DFT results

rock-salt LiI | r²SCAN (remark: without LO-TO splitting) | top zone-centre optical mode: 125 cm-1 [lab value: LiI (Fm-3m): highest zone-centre phonon = 144 cm⁻¹ (film, far-infrared transmission)]